Calculated properties

## Mg2Bi2S4IBr (space group Cm)
PBEsol results
Hill-averaged shear modulus GH: 25.37 GPa
E_Hill: 63.55 GPa
highest phonon frequency at q = 0 for the cell used in the calculation: 324.1 1/cm
energy of mixing ΔE_mix (reference states: MgBiS2Br and MgBiS2I, both in space group C2/m): -2.922 meV per atom
Poisson's ratio (Hill): 0.252
longitudinal sound velocity vl (polycrystalline): 3.721 km s⁻¹

## ScRhNi2 (space group P4/mmm)
LDA results
remark: doubtful; without LO-TO splitting
maximum zone-center phonon frequency (no LO-TO splitting): 284 1/cm

## Rb2BaCd2O4 (space group C2/m), on the lattice of Cs2BaCd2O4
r2SCAN results
lowest optical phonon frequency at Γ (imaginary shown as negative): 49.61 1/cm

## InGa3AlN5 (space group Imm2)
PBEsol results
longitudinal sound velocity vl (polycrystalline): 7.160 km s⁻¹
transverse wave speed cT in a polycrystalline solid: 3.956 km s⁻¹
Debye temperature from elastic constants: 574.3 K

## Ag2HgZrSTe3 (space group Cm)
PET-OMAD-S (machine-learned potential) results
formation energy from the elements: -0.31 eV atom⁻¹

## Sr4Te3 (space group R-3m), +2% uniaxial strain along [11-20], other dimensions held
PBEsol results
ΔE vs. the undeformed cell: 2.196 meV per atom
tension-positive uniaxial stress: 0.878 GPa

## zinc-blende ZnO
HISS results
V/N: 11.7 Å³/atom
expt.: ZnO (P63mc): volume 11.90 Å³/atom (293 K, diffraction)

## half-Heusler TiPdGe
PBEsol results
birefringence (ne − no): 0.000

## ScSb3Se4Te2 (space group Pm)
r2SCAN+D3(BJ) results
calculated density: 5.765 g/cm3
average nearest-neighbour interatomic distance: 2.785 Å
unit-cell parameter a: 7.110 Å
b lattice parameter: 4.061 Å
c: 10.08 Å
β (conventional cell): 103.9 deg

## CsRbCa2As2 (space group P4mm)
r2SCAN+SOC results
hole conductivity effective mass (directional harmonic mean): 1.003 m₀

## inverse Heusler Mn2FeAl
MACE-MPA-0 (machine-learned potential) results
longitudinal sound velocity vl (polycrystalline): 5.643 km s⁻¹
transverse wave speed cT in a polycrystalline solid: 3.111 km s⁻¹
Debye temperature from elastic constants: 451.9 K

## Na3LiTe2 (space group P-4m2)
BEEF-vdW results
remark: doubtful: the result may have an error that comes from the set-up or the analysis
lowest optical phonon frequency at Γ (imaginary shown as negative): 55.62 1/cm

## Be2Zn4Se4STe (space group P1)
PET-MAD-S 1.6 (machine-learned potential) results
lowest optical phonon frequency at Γ (imaginary shown as negative): 66.60 1/cm

## Ga7NAs6 (space group R3m), on the lattice of Ga7NP6
r2SCAN results
N(E) within ~0.4 eV of EF: 0.039 states/eV per atom

## NaSrP (space group P4/nmm)
PET-OMat-S (machine-learned potential) results
elastic constant C44: 5.21 GPa
Poisson's ratio (Hill): 0.290
longitudinal sound velocity vl (polycrystalline): 4.055 km s⁻¹
transverse wave speed cT in a polycrystalline solid: 2.204 km s⁻¹
Debye temperature from elastic constants: 227.6 K

## Ti3MoCu2 (space group P-3m1)
HSE06 results
theoretical Eg: 0.00 eV